Calculated properties

GGA-PBEsol predicts that Zr5CuPb3 (space group P63/mcm) has an electron-phonon resistivity ρe-ph at room temperature in the lowest-resistivity direction (SOC included) of 38.49 micro-ohm cm, a ratio of the largest to the smallest principal resistivity with spin-orbit coupling (SOC) of 5.83, a Ziman electron-phonon resistivity at 77 K with SOC of 16.23 micro-ohm cm, a phonon-limited temperature coefficient of resistivity α (300 K, SOC included) of 0.351 % per K, a τ_Drude (300 K, SOC) of 8.6 fs and a ħω_p (PBEsol+SOC) of 2.57 eV. r²SCAN predicts that La2Be2O5 (space group C2/c) has a calculated VBM–CBM gap of 4.44 eV. r²SCAN+rVV10 predicts that a (311̄)-oriented In₃Te₂Se₂ surface (space group C2/m, no. 12) has an E_vac − EF of 4.70 eV. Boltzmann equation in PET-MAD, on a structure that the potential relaxed and DFT didn't gives AgZn₂GaSe₄ (space group I4̄2m, no. 121) (temperature: 300) a ratio of coherences' conductivity κC to total lattice thermal conductivity at room temperature (Boltzmann equation, machine-learned force field) of 3.79 %, a 4-phonon scattering normalised by total scattering for heat-transporting modes at room temperature (phonon Boltzmann equation, MLFF) of 18.1 %, a cutoff MFP giving half of the total lattice thermal conductivity at room temperature by the BTE with a machine-learned force field of 54.2 nm, a κL along a at room temperature (MLIP, BTE) of 3.19 W/mK, a b-axis lattice thermal conductivity at room temperature (machine-learned interatomic potential, phonon BTE) of 3.19 W/mK and a lattice thermal conductivity along the c axis at room temperature (BTE, MLIP) of 2.82 W/mK. HSE gives GdTa₇O₁₉ (space group P6̄c2, no. 188) a calculated VBM–CBM gap of 4.80 eV. Experiment gives NH4Br (P-43m) a volume of 10.67 Å³/atom (diffraction). optB86b-vdW predicts that NH₄Br phase IV has a V/N of 10.7 Å3/atom. strained cells' stresses (r²SCAN+rVV10) predicts that BiGaS3 (space group P21/m) has a longitudinal modulus used as AMSET input of 41 GPa. Boltzmann equation in the hybrid HSE06 predicts that MnPd5S (space group P4/mmm) (remark: without scattering by electrons or spins, k-mesh untested; metallic, and in good metals electrons carry most of the heat; the lattice part leaves out scattering by electrons, so may be too high) has a highest-to-lowest directional ratio of lattice thermal conductivity κl at room temperature obtained by solving the BTE with HSE06 of 2.68, a LTC in the most thermally resistive direction at room temperature from the phonon Boltzmann equation at the HSE06 level of 1.71 W/mK and an average lattice thermal conductivity at room temperature (HSE06) of 3.64 W/mK. BSE on r²SCAN gives Y4Ga2O9 (space group P21/c) a linear dichroism at the O 1s absorption edge of 2.64 Mb and a BSE depth of the lowest-energy O K-edge XAS peak below the CBM of 1.3 eV. Experimentally, CsCuZrS3 (Cmcm) has a band gap of 1.42 eV (diffuse reflectance). HSE predicts that CsCuZrS₃ (space group Cmcm, no. 63) has a calculated VBM–CBM gap of 1.56 eV. r²SCAN+DMFT at 600 K predicts that VO (space group Pmmn, no. 59) (double counting: following, kelvin: 600) has a percentage of magnetic-ion-derived states at the poorer edge of the DMFT gap Eg, reported as 0 if Eg is zero or set by a wide band of 92 %. HSE predicts that LaSbO₄ (space group Pbcn, no. 60) (temperature: 300) has a κL along the highest-κL direction (BTE, HSE06, 300 K) of 4.25 W/mK, an average lattice thermal conductivity without isotope scattering at room temperature from the Boltzmann transport equation using HSE06 of 3.53 W/mK, a τ_4ph⁻¹/τ_tot⁻¹ for heat-carrying phonons at room temperature (HSE06, Boltzmann equation) of 4.6 %, a thermal-conductivity-weighted median phonon mean free path at room temperature from HSE06 BTE calculations of 15.7 nm, a κL along a at room temperature (HSE06, BTE) of 3.86 W/mK and a HSE06-BTE κl ∥ b at room temperature of 2.44 W/mK. r²SCAN+rVV10 predicts that MgPtP (space group Pnma) (no spin) has a mass per unit volume of 8.83 g/cm3, a cohesion energy of 4.51 eV per atom and an electronic DOS g(EF) of 0.308 per eV per atom. r²SCAN+rVV10 gives Ag₂SnSeS₂ (space group Cmc2₁, no. 36) a G of 11 GPa and a Young's modulus E of 30 GPa. r²SCAN+rVV10 predicts that Bi₂TeS₂ (space group R3m, no. 160) has a piezoelectric d coefficient for hydrostatic loading of 16.2 pC/N, a lowest principal piezoelectric d coefficient (E ∥ polar axis) of -0.6 pC/N, a largest shear component of the piezoelectric tensor dij of 42.8 pC/N and a k²_max (thickness-shear mode) of 3.0 %. r²SCAN gives a (100)-oriented DyScS₃ surface (space group Pnma, no. 62) a γ_surf of 0.86 J/m².